Computed values

With DFT-PBEsol, we obtain for orthorhombic W2MoSi6 [C222, no. 21] (+1.5% uniaxial strain along [100]) an atomic volume of 13.4 Å³/atom.
With DFT-PBEsol, we obtain for rhombohedral TaSiGe2 [R3m, no. 160] a theoretical density of 6.519 g/cm3, an average nearest-neighbor distance of 2.430 Å, a lattice parameter a of 3.830 Å, a cell length c of 21.31 Å and an average Ta-site bond length (4 nearest neighbors) of 2.538 Å.
With optB88-vdW, we obtain for tetragonal Al3PAs2 [I-4m2, no. 119] (remark: doubtful) an effective mass of electrons of 0.36 m0.
Calculations on α-LaC2 (at 2 GPa) with SevenNet-0 (machine-learned potential) yield a lowest optical phonon frequency at Γ (imaginary shown as negative) of 192.8 cm-1.
With DFT-r2SCAN, we obtain for spinel-type LiNiO2 an electronic density of states near the Fermi level (within about 0.4 eV) of 0.474 states/eV per atom, a near-EF spin polarization of 99.92 % and a largest local magnetic moment (spin contribution) of 0.965 μB.
With DFT-PBE, we obtain for hexagonal Ti7Nb2 [P-6m2, no. 187] an atomic volume of 17.4 Å³/atom.
With r2SCAN+D4, we obtain for InBi [Pmmn] (-3% biaxial strain in the (001) plane) (remark: doubtful: it includes the strain energy of another functional's geometry) a strain energy per atom of 18.71 meV/atom.
Calculations on GdRh3B [Pm-3m] with MACE-MPA-0 (machine-learned potential) yield an atomic volume of 15.0 Å³/atom. Experiment gives it a volume of 14.64 Å³/atom (diffraction).
Calculations on orthorhombic Ti4Si3Ge [Fmmm, no. 69] with LAK yield an electronic density of states near the Fermi level (within about 0.2 eV) of 0.547 states/eV per atom.
With RPBE, we obtain for H2ZrMoO6 [R-3] (remark: doubtful: it includes the strain energy of another functional's geometry) a formation enthalpy of -1.59 eV per atom.
Calculations on B2 LaMg [Pm-3m] with DFT (LDA) (remark: without LO-TO splitting) yield an ω_max(Γ) of 208 cm-1.
With DFT-PBEsol, we obtain for Pt3Cd3Ge2 [Pmm2] (remark: doubtful) an electronic density of states near the Fermi level (within about 0.2 eV) of 0.304 states/eV per atom.
Calculations on Cd5S4Se [Immm] with MACE-MPA-0 (machine-learned potential) (remark: without LO-TO splitting) yield an ω_max(Γ) of 234 cm-1.
Calculations on tetragonal CdSbAlS4 [I-4, no. 82] with DFT-PBEsol yield an atomic volume of 24.6 Å³/atom.
With DFT-PBEsol, we obtain for orthorhombic In3GaP4 [Amm2, no. 38] (-0.75% biaxial strain in the (001) plane) an atomic volume of 23.8 Å³/atom.
With LAK, we obtain for tetragonal TaNbO4 [P-42_1m, no. 113] (remark: doubtful: it includes the strain energy of another functional's geometry) a formation enthalpy of -2.79 eV per atom.
With PBE0@PBE, we obtain for cubic KCaSnNbO6 [F-43m, no. 216] a calculated VBM–CBM gap of 6.24 eV.
Calculations on tetragonal MnCuInAl [P4mm, no. 99] with PET-OMat-S (machine-learned potential) yield an atomic volume of 15.2 Å³/atom.
With DFT (LDA), we obtain for RuPtNi2Si4 [Pm] an electronic density of states near the Fermi level (within about 0.2 eV) of 0.361 states/eV per atom.
With revPBE+D3(BJ), we obtain for a nanosheet of ZnCl2 (-1% biaxial strain in its plane) a lowest optical phonon frequency at Γ (imaginary shown as negative) of 120.3 cm-1.
Calculations on tetragonal CoRuCuAl [I-4m2, no. 119] with DFT (LDA) yield a calculated VBM–CBM gap of 0.00 eV.
With MACE-MPA-0 (machine-learned potential), we obtain for monoclinic Sc3Y2Al3N8 [Cm, no. 8] (remark: without LO-TO splitting) an ω_max(Γ) of 680 cm-1.
Calculations on trigonal W4S5Se3 [P3m1, no. 156] (-2% biaxial strain in the (0001) plane) with GFN1-xTB (tight binding) yield a mh* (harmonic average over directions) of 0.846 m0, a strain energy per atom of 10.35 meV/atom and an avg. in-plane stress (+ = tension) of -4.859 GPa.
With DFT-PBE, we obtain for MnFe2Pt2Ni7 [Pmm2] an electronic density of states near the Fermi level (within about 0.4 eV) of 0.804 states/eV per atom, a near-EF spin polarization of -38.28 % and a largest local magnetic moment (spin contribution) of 3.481 μB.
With DFT-PBEsol, we obtain for hexagonal Bi2InGaO6 [P-6m2, no. 187] (at 3 GPa) a lattice parameter a of 3.650 Å, a cell length c of 12.20 Å, a theoretical density of 8.241 g/cm3, an average nearest-neighbor distance of 2.079 Å, a shortest O–X distance (X in the first shell) of 1.847 Å and a longest O–X distance (X = first-shell neighbor) of 2.371 Å.
With DFT-PBEsol, we obtain for rhombohedral Sc2TiBiO6 [R3, no. 146] a C44 of 61.70 GPa and a largest local magnetic moment (spin contribution) of 0.311 μB.
With MACE-MPA-0 (machine-learned potential), we obtain for D019 Ti3Al (-1.5% biaxial strain in the (0001) plane) a strain energy per atom of 6.720 meV/atom and an avg. in-plane stress (+ = tension) of -4.423 GPa.
With DFT-PBEsol, we obtain for monoclinic Hf3Nb2Cr3N8 [Pm, no. 6] (+4.5% biaxial strain in the (100) plane, other dimensions held) an average nearest-neighbor distance of 2.145 Å, a shortest Cr–X distance (X in the first shell) of 2.079 Å and a longest Cr–X distance (X = first-shell neighbor) of 2.257 Å.
Calculations on BAl2AsSb2 [Cm] with DFT-PBEsol yield a bulk modulus B of 72 GPa.
With DFT (LDA), we obtain for hexagonal WVO4 [P-6m2, no. 187] a net magnetic moment μ of 0.08 μB per atom.
With optB88-vdW, we obtain for trigonal Ga5AlSb6 [P3m1, no. 156] a calculated VBM–CBM gap of 0.00 eV.
With PBE0@PBE, we obtain for CSiO4 [F-43m] a calculated VBM–CBM gap of 8.35 eV.